First-principles data

Calculations on In5GaAs6 [P31m] with DFT (r2SCAN) yield an E_f of -0.4 eV/atom.
Calculations on Ti4GaGe [P-6m2] with hybrid DFT (HSE06) yield a bulk modulus B of 142 GPa.
With AM05, we obtain for Mo2GeSi3 [P4/nmm] a mean density of states in a window of roughly ±0.4 eV centred on EF of 0.145 states/eV per atom.
With r2SCAN+D3(BJ), we obtain for BiSbOS2 [P4/nmm] (+3% biaxial (001) strain at constant perpendicular cell length) (remark: without LO-TO splitting) an ω_max(Γ) of 474 cm⁻¹.
Calculations on Ti2Ag3 [C2/m] with DFT-PBEsol yield an average volume per atom of 17 Å^3/atom.
Calculations on alpha-Li2O (under uniaxial strain of +1% in the [001] direction) with DFT-PBEsol yield an average volume per atom of 8 Å^3/atom. In experiments on unstrained Li2O (Fm-3m), the volume is 8.18 Å³/atom (diffraction).
Calculations on 4H-ZnS (under uniaxial strain of +1.2% in the [11-20] direction) with DFT (LDA) yield an average volume per atom of 19 Å^3/atom. Experimentally, unstrained ZnS (4-layer polytype, P63mc) has a volume of 19.81 Å³/atom (diffraction).
Calculations on LaCu2BiO2Se2 [P4mm] (+1.5% biaxial strain parallel to (100)) with rMS-RPBEl yield an average volume per atom of 18 Å^3/atom.
With hybrid DFT (HSE06), we obtain for Ge4Se3S [Pm] (remark: doubtful: it includes the strain energy of another functional's geometry) a GeSe–GeS mixing energy (Pnma endmembers as reference) of 4.496 meV per atom.
Calculations on Y2RuTe [R-3m] with hybrid DFT (HSE06) yield an E_f of -0.8 eV/atom.
With DFT-PBEsol, we obtain for InGaSSe2 [Cc] (-1.5% biaxial strain parallel to (010)) (remark: doubtful) a static k value of 13.
With SevenNet-0 (machine-learned potential), we obtain for In6WO12 [R-3] (under uniaxial strain of -1.2% in the [0001] direction) a total energy per atom referenced to zero strain of 0.941 meV per atom and a uniaxial stress σ (positive in tension) of -1.963 GPa.
Calculations on Hf2Ru [P-3m1] with AM05 yield a mean density of states in a window of roughly ±0.2 eV centred on EF of 1.212 states/eV per atom.
Calculations on LaScS3 [Cmcm] (at the lattice parameters of LaYS3) with DFT (r2SCAN) (remark: without LO-TO splitting) yield an ω_max(Γ) of 306 cm⁻¹.
Calculations on Ag4TeSe [P4mm] with hybrid DFT (HSE06) yield a CBM effective mass of 0.24 m0.
Calculations on Mo2Al [P63/mmc] with TPSS yield an average volume per atom of 15 Å^3/atom.